Simulation summary

When TiW(PO4)3 [No. 161] is calculated with r2SCAN+U (remark: has imaginary modes), the most imaginary phonon frequency is -242 cm-1 and the highest phonon frequency is 1279 cm-1.
We ran r2SCAN+U on monoclinic BiCrO3 (T/K = 600) and found that its median free path (heat carriers) is 13 nm, its median speed (heat carriers) is 2.5 km/s and its median lifetime (heat carriers) is 5.7 ps.
We ran r2SCAN on Cu2CdSiS4 [I-42m] (at 600 K) and found that its lattice thermal conductivity (a) is 2.1 W/(m K), its lattice thermal conductivity (b) is 2.1 W/(m K) and its lattice thermal conductivity (c) is 1.6 W/(m K).
We ran HSE06 on β-LiUO2(AsO4) and found that its electronic permittivity is 2.99, its refractive index is 1.73, its birefringence is 0.100, its reflectance below the gap is 0.071 and its electronic polarisability is 12.4 Å³ per formula unit.
When paracelsian (BaAl2Si2O8) (T/K = 300) is calculated with r2SCAN, the lattice thermal conductivity is 3.5 W/(m K), the isotopically pure lattice thermal conductivity is 3.5 W/(m K), the lattice thermal conductivity in 100 nm grains is 2.5 W/(m K), the lattice thermal diffusivity is 1.9 mm²/s, the isochoric heat capacity is 1.86 MJ/(m³ K) and the heat capacity weighted anharmonic linewidth percent of frequency is 1.4. Experiment gives BaAl2Si2O8 (celsian, C2/c) a thermal conductivity of 1.42 W/(m K) (bulk average, natural mineral, from water-saturated powder, needle probe).
When Ag3AsO4 [No. 15] is calculated with r2SCAN, the formation energy is -0.76 eV/atom. When Ag3AsO4 (P-43n) is measured, the formation enthalpy is -634 kJ/mol, or -0.8214 eV/atom (powder, 298 K, tabulated standard enthalpy).
We ran r2SCAN+rVV10 on Sr2CaBiN [No. 123] (T/K = 300) and found that its frequency below which heat is carried (50%) is 74 cm-1 and its frequency below which heat is carried (90%) is 298 cm-1.
We ran r2SCAN on Ba4IrO6 [R-3c] and found that its energy above hull is 0.0 meV/atom, its cohesive energy is 5.32 eV/atom, its density is 7.25 g/cm³ and its formation energy with spin-orbit coupling is -2.396 eV/atom.
We ran r2SCAN+rVV10 on Rb2CoSe2 [No. 72] (T/K = 300) and found that its median speed (heat carriers along the worst direction) is 1.1 km/s and its median lifetime (heat carriers along the worst direction) is 5.0 ps.
We ran r2SCAN on LaAlH6 [No. 166] and found that its calculated least direct gap is 3.52 eV.
When Cu2ZnO4 [Fd-3m] is calculated with r2SCAN (remark: without LO-TO splitting), the highest zone-center phonon frequency is 654 cm-1.
When NaSm3GeS7 [No. 173] is calculated with r2SCAN, the elastic constant (C11) is 117 GPa, the elastic constant (C12) is 38.1 GPa, the elastic constant (C13) is 54.4 GPa, the elastic constant (C33) is 86.9 GPa and the elastic constant (C44) is 44.4 GPa.
We ran r2SCAN on Ta2MoRh [Fm-3m] and found that its electron phonon coupling lambda is 0.76, its three lowest branches share of lambda is 44 %, its superconducting temperature is 5.3 K, its superconducting temperature anisotropic is 6.1 K, its superconducting temperature by McMillan's formula is 5.6 K and its superconducting temperature by Allen and Dynes formula is 5.8 K.
When CaY2S4 [No. 62] is calculated with r2SCAN, the mean phonon frequency (Ca) is 160 cm-1, the mean phonon frequency (Y) is 148 cm-1 and the mean phonon frequency (S) is 226 cm-1.
When Wadsley–Roth Nb9VO25 is calculated with r2SCAN, the powder d is 1.15 pm/V, the largest d with pump and harmonic polarised alike is 1.58 pm/V and the Miller ratio is 0.015 pm/V.
We ran r2SCAN on BaGa2As2O7 [No. 155] and found that its powder d is 1.54 pm/V, its largest d with pump and harmonic polarised alike is 2.24 pm/V and its Miller ratio is 0.181 pm/V.
We ran r2SCAN on CsCdPO4 [No. 4] (remark: signs depend on the cell's orientation) and found that its piezoelectric strain coefficient (d14) is -0.1 pC/N, its piezoelectric strain coefficient (d16) is 8.2 pC/N, its piezoelectric strain coefficient (d21) is 9.2 pC/N, its piezoelectric strain coefficient (d22) is -6.9 pC/N, its piezoelectric strain coefficient (d23) is -0.1 pC/N and its piezoelectric strain coefficient (d25) is 4.2 pC/N.
When Ba3Ti2O7 [Fmm2] is calculated with r2SCAN, the isochoric specific heat at 298 K is 0.398 J/(g K).
We ran r2SCAN on La2SiO4Se [No. 57] and found that its rms displacement along one axis at 298 K (La) is 0.084 Å, its rms displacement along one axis at 298 K (Si) is 0.066 Å, its rms displacement along one axis at 298 K (O) is 0.083 Å and its rms displacement along one axis at 298 K (Se) is 0.103 Å.
When Cu(IO3)2·2H2O [No. 14] is calculated with r2SCAN+rVV10, the vibrational free energy (50 K) is 130 meV/atom, the vibrational free energy (100 K) is 129 meV/atom, the vibrational free energy (200 K) is 120 meV/atom, the vibrational free energy (298 K) is 105 meV/atom, the vibrational free energy (600 K) is 29 meV/atom and the vibrational free energy (1000 K) is -119 meV/atom.
We ran r2SCAN+rVV10 on Gd2GeCl2 [P-3m1] and found that its rms displacement along one axis at 0 K (Gd) is 0.035 Å, its rms displacement along one axis at 0 K (Ge) is 0.040 Å and its rms displacement along one axis at 0 K (Cl) is 0.057 Å.
We ran PBEsol+SOC on tetradymite-type Hf2PTe2 [R-3m] and found that its resistivity at 300 K (a) is 30 μΩ cm and its resistivity at 300 K (c) is 85 μΩ cm.
When La2NiPtP2 [No. 187] is calculated with r2SCAN, the superconducting temperature at other mu star (0.10) is 0.00 K and the superconducting temperature at other mu star (0.16) is 0.00 K.
When Sr2ZnBiN [No. 11] is calculated with r2SCAN+rVV10 (remark: without LO-TO splitting), the highest zone-center phonon frequency is 617 cm-1.